formula, symmetry, system, method, remark, result, expt.
Ta2NbN3, Ima2, "(010) surface, 8.9 Å film", DFT-LDA, -, nearest-neighbor distance averaged over all atoms 2.018 Å; distance between the top and bottom atomic planes of the slab 7.929 Å; shortest nearest-neighbor distance 1.958 Å, -
ordered Ta0.5Nb0.5C, No. 187, biaxially strained by +1.5% in the (0001) plane, GGA-PBE, -, unit-cell edge length a 3.101 Å; lattice constant c 11.43 Å, -
tetragonal Cu2HgI4, -, "(101) slab, 5.6 Å thick layer", GGA-PBEsol, -, calculated Eg (direct) 1.726 eV, "Cu2HgI4 (I-42m): band gap 1.96 eV (film, optical measurement)"
Heusler LiAg2In, -, "neutral vacant lithium site, supercell size: 32 atoms", GGA-PBEsol, doubtful, mean density of states in a window of roughly ±0.4 eV centred on EF 0.302 states/eV per atom, -
Mn2Co2Al3In, No. 69, -, GGA-PBEsol, -, mean density of states in a window of roughly ±0.4 eV centred on EF 0.813 states/eV per atom; spin polarisation near the Fermi level -40.70 %; maximum local spin moment 1.908 μB, -
PtNiGeSi, No. 26, -, DFT-LDA, doubtful: it includes the strain energy of another functional's geometry, E_form -0.5 eV per atom, -
W2Mo2Se3Te5, No. 6, -, r2SCAN+D3(BJ), -, unit-cell edge length a 6.140 Å; cell parameter along the b axis 3.420 Å; lattice constant c 13.73 Å; conventional-cell β 91.32 deg, -
Si2GeN4, P21/m, "(010) surface, 4.4 Å film", revPBE, -, ionisation energy 5.6 eV, -
Sc3Ga2AlN6, No. 8, "sulfur-on-nitrogen substitution (site 4 of 6), 1 of 18 replaced", DFT-LDA, -, calculated widest gap in the density of states around EF 1.766 eV; calculated energy gap between occupied and unoccupied states 0.000 eV, -
gamma-TiAl, P4/mmm, "(110) surface, 12.0 Å film", GGA-PBEsol, -, E_vac − EF 4.1 eV, -
GaSe, -, two-dimensional crystal, GGA-PBE, -, unit-cell edge length a 3.817 Å; vertical distance between the top and bottom atoms 4.809 Å, -
MgCdZnO3, Cm, "Li substituting for Zn, 1 in 6", GGA-PBEsol, -, "unit-cell edge length a 11.05 Å; cell parameter along the b axis 3.296 Å; lattice constant c 4.733 Å; doped-site bond distance d_avg, averaged over the 4 nearest neighbours 1.999 Å; lattice volume change on a per-atom basis -0.560 %", -
Mo2WO9, No. 65, -, r²SCAN, doubtful: the gap is so narrow that the bands may be inverted, orientationally averaged effective hole mass (harmonic average) 1.835 m0, -
PtPdNi2SiGe3, No. 6, -, r²SCAN, -, volume per atom 15 Å³/atom, -
TiS3, P21/m, "sheet, 3 layers", r2SCAN+D3(BJ), -, conduction band minimum below the vacuum level 5.1 eV, -
HgZn3Se2Te2, Pmm2, "neutral Te vacancy (next to 2 Hg and 2 Zn), 32-atom cell", GGA-PBEsol, -, average outward movement of the atoms coordinating the defect site -0.218 Å; maximum change in position of a host atom 0.879 Å, -